DFT results

Calculations on SrBiTaO6 (space group P-31c) with r2SCAN yield a volume of 15.3 Å³ per atom.

Calculations on C14H14N2 (space group P-1) with r²SCAN+rVV10 yield a volume of 9.1 Å³ per atom.

With r²SCAN+rVV10, we obtain for YCu2ScTe4 (space group P2/m) a volume of 26.8 Å³ per atom.

With r2SCAN, we obtain for GaRhTaO6 (space group P42nm) a volume of 10.7 Å³ per atom.

With r2SCAN, we obtain for ScZrCu4Al2 (space group P4/mmm) a volume of 14.7 Å³ per atom.

Calculations on RbLi7Ge8 (space group P63mc) with r2SCAN yield a volume of 20.9 Å³ per atom. Experiment gives it a volume of 21.55 Å³/atom (diffraction).

With r2SCAN, we obtain for Sr2CaPt2 (space group P4/mbm) a volume of 27.4 Å³ per atom.

With r2SCAN, we obtain for Si (space group Cmcm) a volume of 23.3 Å³ per atom. When Si (Fd-3m) is measured, the volume is 20.02 Å³/atom (diffraction).

Calculations on Na2BiNpSe4 (space group P2/m) with r²SCAN+rVV10 yield a volume of 26.6 Å³ per atom.

Calculations on Cs2LiCrH6 (space group P-3m1) with r2SCAN yield a volume of 17.0 Å³ per atom.

With r2SCAN, we obtain for Ag2Au3 (space group C2/m) a volume of 17.4 Å³ per atom.

Calculations on Hf4CuSi (space group P4/mcc) with r2SCAN yield a volume of 18.5 Å³ per atom.

Calculations on LiTlInCl6 (space group P312) with r²SCAN+rVV10 yield a volume of 24.6 Å³ per atom.

Calculations on Cs2RbAsO4 (space group Imm2) with r2SCAN yield a volume of 23.3 Å³ per atom.

Calculations on Mg3Ag2Zn3 (space group Pmmm) with r2SCAN yield a volume of 16.9 Å³ per atom.

With r²SCAN+rVV10, we obtain for K3AgNp2Se6 (space group C2/m) a volume of 28.6 Å³ per atom.

Calculations on Sc2MgIr4In (space group P4/mmm) with r2SCAN yield a volume of 16.1 Å³ per atom.

Calculations on KCu4F8 (space group C2/m) with r²SCAN+U yield a volume of 16.4 Å³ per atom.

Calculations on TaNi7As2 (space group I4/mmm) with r2SCAN yield a volume of 12.8 Å³ per atom.

With r2SCAN, we obtain for Li2Mg3Cl8 (space group C2/m) a volume of 21.2 Å³ per atom.

With r2SCAN, we obtain for CaBeF4 (space group I41/a) a volume of 10.8 Å³ per atom.

With r2SCAN, we obtain for In8GaSn2 (space group Immm) a volume of 26.6 Å³ per atom.

Calculations on Ag5Au3 (space group Cmmm) with r2SCAN yield a volume of 17.4 Å³ per atom.

With r2SCAN, we obtain for Ca2Co2SiC (space group Immm) a volume of 16.9 Å³ per atom.

Calculations on Ti2AgAl3 (space group R-3m) with r2SCAN yield a volume of 16.2 Å³ per atom.

Calculations on Y2GaSi2 (space group C2/m) with r2SCAN yield a volume of 20.6 Å³ per atom.

With r2SCAN, we obtain for Y2RuAg (space group Fm-3m) a volume of 21.4 Å³ per atom.

With r²SCAN+rVV10, we obtain for AlAsS3 (space group C2/m) a volume of 23.1 Å³ per atom.

Calculations on CaIrIn3 (space group Pnma) with r2SCAN yield a volume of 23.5 Å³ per atom.

With r²SCAN+rVV10, we obtain for Na3LiTe2 (space group P-4m2) a volume of 29.6 Å³ per atom.

With r²SCAN+rVV10, we obtain for C8H10Cl2N6Zn (space group C2/c) a volume of 10.9 Å³ per atom.

Calculations on LiY2MnS5 (space group Cmc21) with r2SCAN yield a volume of 19.4 Å³ per atom.